DFT results

| formula | symmetry | system | theory | remark | result | observed |
|---|---|---|---|---|---|---|
| tetragonal ZrNbO4 | P4/mmm | - | DFT-PBEsol | - | volume 10.5 Å^3/atom | - |
| wurtzite indium nitride | - | - | DFT-PBE | - | bulk modulus B 120 GPa | bulk modulus 126 GPa (wurtzite) |
| orthorhombic ordered Hf0.25Zr0.75O2 | Amm2 | - | DFT-PBE | - | a 3.610 Å; b 7.218 Å; cell parameter along the c axis 10.51 Å; crystal density 7.033 g/cm^3; mean NN distance 2.073 Å; shortest Zr–neighbor distance in the first coordination shell 2.071 Å | - |
| cubic ordered CdTe0.25Se0.75 | P-43m | in the unit cell of Hg4TeSe3 | hybrid DFT (HSE06) | - | calculated bandgap 1.40 eV | - |
| tetragonal ordered In0.75Ga0.25Se | I422 | - | DFT-PBE | doubtful: it includes the strain energy of another functional's geometry | formation energy -0.39 eV/atom | - |
| W3MoO12 | P4/mmm | +2.4% biaxial strain in the (110) plane | DFT-PBEsol | - | E_strained − E_unstrained 19.91 meV per atom; mean in-plane stress σ∥ (positive = tensile) 9.630 GPa | - |
| B2 AlCo | - | - | rev-vdW-DF2 | - | volume 11.4 Å^3/atom | - |
| trigonal Cu2MgSiO4 | P-3m1 | under 6 GPa | DFT (LDA) | doubtful | DOS within ~0.2 eV of EF 0.269 states/eV per atom | - |
| orthorhombic tantalum pentoxide | Cmmm | Cmmm symmetry prior to relaxation | HSE06@PBE | - | calculated bandgap 4.01 eV | Ta2O5 (phase not stated): band gap 4.0 eV (n-type) |
| TaNbO5 | P2/m | - | HSE06@PBE | - | calculated smallest direct gap 3.820 eV | - |
| full-Heusler Co2FeAl | - | ε_[001] = +0.5%, uniaxial | PBE+rVV10L | - | magnetization M 1.25 μB/atom | unstrained Co2FeAl (L2_1, Fm-3m): saturation moment per atom 1.23 μB |
| tetragonal Cu2CdSiSe4 | I-4 | +1.2% equibiaxial strain in (001) | RPBE | - | orientationally averaged effective hole mass (harmonic average) 0.260 m_0 | - |
| orthorhombic VSnO4 | Cmmm | under 3 GPa | AM05 | - | volume 11.0 Å^3/atom | - |
| TiWSi4 | Amm2 | -3.6% biaxial strain in the (001) plane | DFT-PBE | - | DOS within ~0.2 eV of EF 0.565 states/eV per atom; E_strained − E_unstrained 26.91 meV per atom; mean in-plane stress σ∥ (positive = tensile) -7.367 GPa | - |
| orthorhombic Hf4Zr3Sn | Pmm2 | - | DFT-PBE | - | DOS within ~0.2 eV of EF 0.907 states/eV per atom | - |
| hexagonal NbW4MoC6 | P-6m2 | -3% biaxial strain parallel to (0001), zero out-of-plane strain | revPBE | - | DOS within ~0.4 eV of EF 0.243 states/eV per atom | - |
| orthorhombic ordered GeS1.5Se0.5 | Imm2 | - | MACE-MPA-0 (machine-learned potential) | without LO-TO splitting | highest optical phonon frequency at Γ 327 cm^-1 | - |
| trigonal K3NaCr2O8 | - | -1% equibiaxial strain in (10-10) | CHGNet 0.3.0 (machine-learned potential) | - | volume 16.9 Å^3/atom | unstrained K3NaCr2O8 (P-3m1): volume 15.97 Å³/atom (diffraction) |
| Pb5STe4 | R3m | - | DFT-PBE | - | formation energy -0.28 eV/atom | - |
| cubic RbKZn2F6 | Fm-3m | - | DFT-PBEsol | - | calculated bandgap 3.66 eV | - |
| cubic BaFe4Sb12 | Im-3 | - | DFT (r2SCAN) | - | calculated bandgap 0.00 eV | band gap 0 eV (a metal, no gap) |
| SnGe2O6 | C2 | +1% biaxial strain in the (010) plane | PBE0@PBE | - | calculated bandgap 5.08 eV | - |
| trigonal Pt2SnTe6 | P-3m1 | - | PBE+D3(BJ) | - | DOS within ~0.2 eV of EF 0.480 states/eV per atom | - |
| trigonal InGa3P3As | P3m1 | - | GFN1-xTB (tight binding) | - | shear modulus (VRH average) 34.69 GPa; Young's modulus (Voigt–Reuss–Hill average) 89.15 GPa; elastic modulus C11 116.9 GPa; elastic modulus C12 47.64 GPa; elastic modulus C13 36.70 GPa; elastic modulus C33 147.8 GPa | - |